First-principles data

According to BEEF-vdW, AlB4P5 [Imm2] has a computed band gap of 0.6 eV.

According to LAK, Mg6CdAl [P4/mmm] has a computed band gap of 0.0 eV.

At the hybrid DFT (HSE06) level, InScB2N4 [P3m1] (lattice fixed to that of InAlB2N4) shows a computed band gap of 2.7 eV.

At the r2SCAN+D3(BJ) level, ZnGa2S4 [P-3m1] (4 GPa) shows a computed band gap of 1.2 eV.

When unstrained KBr (Fm-3m) is measured, the band gap is 7.4 eV. At the GW (G0W0 from r2SCAN) level, rock-salt KBr [Fm-3m] (-1.5% uniaxial strain along [111]) shows a computed band gap of 7.3 eV.

According to HISS, La3Al15Zr5O37 [Cc] (remark: doubtful: the cells may differ in a second way, such as a distortion that only some of them made, so their differences needn't come from the stated change) has a computed band gap of 6.3 eV.

At the GW (G0W0 from r2SCAN) level, SrCu2TiS4 [I222] (3 GPa) (remark: doubtful) shows a computed band gap of 0.9 eV.

According to hybrid DFT (HSE06), NbW2Ge2Si4 [Fmm2] (-2.25% axial strain along [010] at fixed cross-section) has a computed band gap of 0.0 eV.

As measured, unstrained CsYHgSe3 (orthorhombic, Cmcm) has a band gap of 2.54 eV (single crystal, (001) face, measured on (001) crystal face). According to AM05, CsYHgSe3 [Cmcm] (+1.5% uniaxial strain along [010]) has a computed band gap of 1.4 eV.

At the hybrid DFT (HSE06) level, BaSrCuAsO [P-1] (remark: doubtful: a label or description may not fit the structure that was computed) shows a computed band gap of 1.4 eV.

At the AM05 level, CdZrN2 [I41/amd] (+0.5% axial strain in the [001] direction) shows a computed band gap of 0.5 eV.

At the DFT (r2SCAN) level, MgSnBr6 [R-3] shows a computed band gap of 1.6 eV.

According to M06-SX, Cs2PdHg2Cl8 [C2/m] has a computed band gap of 4.2 eV.

At the hybrid DFT (HSE06) level, Y6WS12 [R-3] shows a computed band gap of 1.3 eV.

At the DFT (r2SCAN) level, Lu2O2Se [P-3m1] shows a computed band gap of 2.5 eV.

In experiments on unstrained Li2O (Fm-3m), the band gap is 8.0 eV. According to hybrid DFT (HSE06), anticotunnite Li2O (-0.75% axial strain in the [001] direction) has a computed band gap of 7.6 eV.

At the DFT-PBEsol level, Cr3GaN [Cmcm] (lattice fixed to that of Ti3GaN) (remark: doubtful) shows a computed band gap of 0.0 eV.

At the GW (G0W0 from r2SCAN) level, C5FeO5 [C2/c] (biaxially strained by -2% in the (001) plane) shows a computed band gap of 6.3 eV.

Measurements on unstrained Cu2HgGeS4 (high-temperature orthorhombic, Pmn21) find a band gap of 1.6 eV. At the DFT (LDA) level, stannite Cu2HgGeS4 [I-42m] (biaxially strained by -1% in the (100) plane) (remark: doubtful: the gap is so narrow that the bands may be crossed or inverted) shows a computed band gap of 0.0 eV.

According to hybrid DFT (HSE06), CdSc2Zr [P4/mmm] (biaxially strained by +2.25% in the (001) plane) has a computed band gap of 0.0 eV.

According to QSGW, MgMoN2 [P63/mmc] has a computed band gap of 1.4 eV.

At the r2SCAN0 level, ZnSiSbAs [I212121] shows a computed band gap of 1.9 eV.

At the GAM level, Sn8S4SeTe3 [C2/m] (-1% uniaxial strain along [001]) shows a computed band gap of 0.2 eV.

According to HSE06+D3, ZrSnPtSe6 [P3m1] (biaxially strained by +3% in the (0001) plane) has a computed band gap of 0.5 eV.

According to hybrid DFT (HSE06), Fe2Pd [P-3m1] (lattice fixed to that of Fe2Ni) has a computed band gap of 0.0 eV.

At the M05-2X level, GaBSb2 [P-4m2] shows a computed band gap of 2.5 eV.

According to r2SCAN+SOC, Mg2HfTiIr2Zn2 [P-4m2] has a computed band gap of 0.0 eV.

At the PBEsol+DMFT level, V2CSb [P63/mmc] (biaxially strained by +4.5% in the (0001) plane) shows a computed band gap of 0.0 eV.

At the HISS+SOC level, CsHg [P-1] shows a computed band gap of 0.0 eV.

At the evGW0@r2SCAN level, NiTa2Cl12 [P-1] (-2.4% axial strain in the [100] direction) shows a computed band gap of 4.6 eV.

According to hybrid DFT (HSE06), HfTiW2Si4 [Pmmm] has a computed band gap of 0.0 eV.

At the DFT (r2SCAN) level, Sc6TaO12 [R-3] shows a computed band gap of 0.0 eV.